Computed values

trigonal calcium zinc phosphide CaZn$_2$P$_2$ [P-3m1]
functional: HSE06@PBE
theoretical VBM–CBM gap: 1.58 eV

monoclinic tantalum iridium oxide TaIrO$_4$ [P2$_1$/c], external pressure of 20 GPa
functional: HSE06@PBE
theoretical direct band gap: 2.047 eV

orthorhombic NiOSrTe [Cmcm], external pressure of 6 GPa
functional: PBEsol
remark: doubtful: the average over energy may be far from the value at the Fermi level itself, and can even change the other way
electronic density of states near the Fermi level (within about 0.2 eV): 0.336 states/eV per atom

tetragonal lead tin sulfide Pb$_3$SnS$_4$ [P4/mmm], +2.4% biaxial strain parallel to (110)
functional: PBE0
theoretical direct band gap: 0.995 eV

trigonal indium gallium aluminum nitride In$_4$GaAlN$_6$ [P3m1], +2% strain applied along the [11-20] axis
functional: LDA
harmonic average of the effective mass of holes over crystal directions: 0.155 m0
energy difference ΔE with respect to the unstrained lattice: 2.944 meV per atom
uniaxial normal stress (compression negative): 3.552 GPa

rhombohedral magnesium mercury sulfide MgHgS$_2$ [R3m], -1.6% strain applied along the [11-20] axis
functional: HSE06@PBE
theoretical VBM–CBM gap: 1.74 eV

delta-AuSn, -4.5% biaxial strain parallel to (11-20)
functional: WC
remark: doubtful
Fermi velocity averaged over the Fermi surface: 9.927 10⁵ m/s

tetragonal GeO$_4$Th [I4$_1$/amd], -1% strain applied along the [100] axis
functional: PBEsol
remark: without LO-TO splitting
highest-frequency Γ mode without LO–TO splitting: 811 cm^-1

h-BN [P6$_3$/mmc]
functional: rev-vdW-DF2
electron effective mass: 0.53 m0

SiSn [F-43m]
functional: PBE
cell volume per atom: 27.9 Å^3/atom

trigonal CdHgSSe [P3m1], +0.75% strain applied along the [11-20] axis
functional: Stillinger-Weber (force field)
cell volume per atom: 26.5 Å^3/atom

tetragonal strontium titanium manganese oxide Sr$_2$TiMnO$_6$ [P4/mmm], external pressure of 12 GPa
functional: PBE+U
remark: not the ground state
maximum site-projected spin moment: 2.868 μ_B

orthorhombic tin selenide SnSe$_2$ [Ibam], +1.5% strain applied along the [100] axis
functional: HSE06@PBE
theoretical VBM–CBM gap: 2.17 eV
lab value: unstrained SnSe2 (P-3m1): band gap 1.03 eV

hexagonal scandium nitride ScN [P6$_3$/mmc], starting model isostructural with NiAs
functional: PBEsol
cell volume per atom: 11.6 Å^3/atom
lab value: ScN (Fm-3m): volume 11.46 Å³/atom (diffraction)

orthorhombic intermetallic Sr$_2$Pt$_5$Zn$_5$ [Amm2]
functional: r2SCAN+D3(BJ)+SOC
electronic density of states near the Fermi level (within about 0.4 eV): 0.369 states/eV per atom

Ag3CuAu2Sn2 [Pm]
functional: vdW-DF-cx
electronic density of states near the Fermi level (within about 0.2 eV): 0.269 states/eV per atom

tetragonal Br$_2$ClCs [P4/mmm]
functional: PBEsol
remark: doubtful
harmonic average of the effective mass of holes over crystal directions: 2.295 m0

rhombohedral CdGe$_2$MgO$_6$ [R3], external pressure of 6 GPa
functional: PBEsol
cell volume per atom: 10.2 Å^3/atom

monoclinic GeO$_4$Ti [P2$_1$/c]
functional: PBE
harmonic average of the effective mass of holes over crystal directions: 1.814 m0

KLaZr2O6 [I-42m]
functional: MACE-MPA-0 (machine-learned potential)
remark: without LO-TO splitting
highest-frequency Γ mode without LO–TO splitting: 725 cm^-1

Y2Se2Te [I-4m2]
functional: PET-MAD-S 1.6+D3(BJ) (machine-learned potential)
remark: without LO-TO splitting
highest-frequency Γ mode without LO–TO splitting: 225 cm^-1

Ru6Ir [P-3m1], +1.6% biaxial strain in the (10-10) plane
functional: r2SCAN
cell length c: 30.52 Å
mass density: 13.58 g/cm^3
mean nearest-neighbor separation: 2.664 Å
minimum distance from Ru to its nearest neighbors: 2.632 Å
distance from Ru to its farthest first-shell neighbor: 2.754 Å
ε$_{zz}$ (z normal to the (10-10) plane): -1.033 %

monoclinic Mo$_3$S$_6$Se$_2$Ta [Pm]
functional: PBE+D3(BJ)
minimum distance from S to its nearest neighbors: 2.404 Å
distance from S to its farthest first-shell neighbor: 2.433 Å

orthorhombic Li$_2$NbS$_7$SrTa [Cmmm]
functional: MACE-MPA-0 (machine-learned potential)
remark: doubtful: it relaxed to a cell whose proportions differ from the given one's by over 8%
cell volume per atom: 22.0 Å^3/atom

trigonal ClPZn$_2$ [P3m1], -3.6% biaxial strain parallel to (0001)
functional: MACE-MPA-0+D3(BJ) (machine-learned potential)
energy difference ΔE with respect to the unstrained lattice: 27.96 meV per atom
average in-plane stress (tensile positive): -5.861 GPa

cubic perovskite Br$_3$CsSn, -2% strain applied along the [110] axis
functional: PBEsol
theoretical VBM–CBM gap: 0.54 eV

CdZnSe2 [P3m1]
functional: PET-OMAD-S+D3(BJ) (machine-learned potential)
formation energy from the elements: -0.52 eV atom⁻¹

hexagonal MoN$_6$Nb$_2$Ta$_2$Ti [P-6]
functional: SevenNet-0 (machine-learned potential)
cell volume per atom: 11.5 Å^3/atom

HfZrW2P4 [Pmm2], -2.25% biaxial strain in the (010) plane, other dimensions held
functional: PBE
energy difference ΔE with respect to the unstrained lattice: 23.15 meV per atom
average in-plane stress (tensile positive): -10.50 GPa

rhombohedral BrKLaN [R3m]
functional: AM05
c$_{33}$: 70.32 GPa
c$_{44}$: 18.18 GPa
VRH Poisson's ratio: 0.288
speed of sound (longitudinal, polycrystalline): 4.018 km/s
v$_t$ (polycrystal): 2.192 km/s
Debye characteristic temperature from elastic data: 247.9 K

orthorhombic platinum palladium nickel silicide PtPd$_3$Ni$_2$Si$_3$ [Amm2], +3% strain applied along the [100] axis
functional: PET-OMat-S (machine-learned potential)
cell volume per atom: 13.5 Å^3/atom

hexagonal STeW [P-6m2]
functional: LDA
cell volume per atom: 20.2 Å^3/atom